DFT results

At the DFT (r2SCAN) level, the (010) facet of orthorhombic HfTi2N2 (space group Immm) (4.1 Å film) shows an E_vac − EF of 2.87 eV.

At the DFT (PBEsol) level, a S atom occupying a C lattice site (next to 2 Ge and 2 Si) in monoclinic Ge3Si7C2 (space group Cm) (1 in 6) shows a substitution energy of -0.65 eV.

At the DFT (r2SCAN) level, rhombohedral CoAg2Cu (space group R3m) shows a lattice constant a of 2.727 Å, a unit-cell parameter c of 26.94 Å, a density of 9.713 g/cm^3, a nearest-neighbor distance averaged over all atoms of 2.623 Å and a minimum interatomic distance of 2.520 Å.

At the HSEsol level, the (001) facet of monoclinic AuAgSn2 (space group P21/m) (21.1 Å film) (remark: doubtful: it includes the strain energy of another functional's geometry) shows a surface energy per unit area of 0.55 J m-2.

At the DFT (PBEsol) level, Mg5ZnGeO8 (space group Immm) shows a me* of 0.33 mₑ.

According to DFT (r2SCAN), hexagonal Gd2O3 has a largest single-site spin moment (m_max) of 6.750 Bohr magnetons.

At the DFT (r2SCAN) level, a Ti atom occupying a Ta lattice site in tetragonal TaW2Mo3 (space group P4/mmm) (1 in 4) shows a density of electronic states g(E) within roughly 0.4 eV on either side of the Fermi level of 0.472 states/eV per atom.

At the MEAM (force field) level, rhombohedral Ti6Ni7 (space group R-3m) (remark: without LO-TO splitting) shows a highest Γ-point phonon frequency of 349 cm^-1.

According to r2SCAN+D3(BJ)-ATM, a Na atom occupying an Al lattice site in chalcopyrite AgAlS2 (1 in 8) (remark: doubtful: it includes the strain energy of another functional's geometry) has a substitution energy of 3.36 eV.

At the hybrid DFT (HSE06) level, the (100) facet of tetragonal YPt3As (space group I4mm) (6.0 Å film) shows a density of electronic states g(E) within roughly 0.2 eV on either side of the Fermi level of 0.349 states/eV per atom.

According to PET-OMat-S (machine-learned potential), monoclinic Tl2Se5 (space group C2/m) has a shear modulus (VRH average) of 7.35 GPa, an E_VRH of 19.52 GPa, a ν (Hill average) of 0.328, a longitudinal acoustic velocity (polycrystalline average) of 2.106 km/s, a transverse elastic wave velocity in the polycrystal of 1.066 km/s and a ΘD (elastic) of 115.2 K.

According to hybrid DFT (HSE06), Sc2AlInN4 (space group Pm) has a calculated bandgap of 3.53 eV.

At the PET-MAD-S 1.6 (machine-learned potential) level, LaPd6Te2 (space group I4mm) shows a bulk modulus of 86 GPa.

According to MACE-MPA-0 (machine-learned potential), triclinic InAl5P2BiAs3 (space group P1) has a formation energy of -0.34 eV/atom.

According to DFT (PBEsol), a Sn atom occupying an Y lattice site in thortveitite-type Y2Si2O7 (1 in 6) has a net spin magnetic moment per cell of 1 Bohr magnetons and a largest single-site spin moment (m_max) of 0.236 Bohr magnetons.

According to vdW-DF, the (001) surface of YWN2 (space group Pnma) (15.6 Å film) (remark: doubtful: it includes the strain energy of another functional's geometry) has a surface energy per unit area of 2.20 J m-2.

According to HSE06+D3(BJ), a neutral vacancy on the F sublattice (next to 1 Ge) in monoclinic Ge2VF8 (space group C2/m) (33-atom cell) has a calculated HOMO-LUMO energy gap ΔEHL of 0.268 eV, a net spin magnetic moment per cell of 4 Bohr magnetons and a largest single-site spin moment (m_max) of 1.535 Bohr magnetons.

According to DFT (LDA), an ultrathin sheet of orthorhombic WSSe (space group Pnnm) (3 layers) has a calculated bandgap of 1.13 eV. In experiments on WSSe (P3m1), the optical gap is 1.89 eV (film, 1 layer, 4 K, reflectance contrast and photoluminescence).

According to DFT (PBEsol), the (100) facet of orthorhombic Zn2NBr (space group Pna21) (15.5 Å film) has an E_vac − E_CBM of 4.21 eV.

At the r2SCAN+D3(BJ) level, an In atom occupying a Sn lattice site in rhombohedral Sr2SnI6 (space group R-3m) (1 in 4) shows a lattice constant a of 4.666 Å, a unit-cell parameter c of 63.18 Å, an avg. dopant–NN distance (6 neighbors) of 3.170 Å and a lattice volume change on a per-atom basis of -0.365 %.

According to hybrid DFT (HSE06), an ultrathin sheet of monoclinic NbFe2Te3 (space group P21/m) (1 layer) has an E_vac − EF of 4.53 eV.

According to SCAN+rVV10, neutral Pt on the Si site (3-fold site) in monoclinic YPtSi2 (space group P21/m) (32-atom cell) has a density of electronic states g(E) within roughly 0.4 eV on either side of the Fermi level of 0.321 states/eV per atom.

At the hybrid DFT (HSE06) level, a neutral N interstitial defect in rhombohedral AgSb3 (space group R-3m) (52-atom cell, Sb-rich) (remark: doubtful: it includes the strain energy of another functional's geometry) shows a formation energy E_f of 1.98 eV.

At the HSE12s level, a neutral vacancy on the In sublattice (site 1 of 2) in orthorhombic In2NAs (space group Pmc21) (32-atom cell) shows a density of electronic states g(E) within roughly 0.4 eV on either side of the Fermi level of 0.231 states/eV per atom.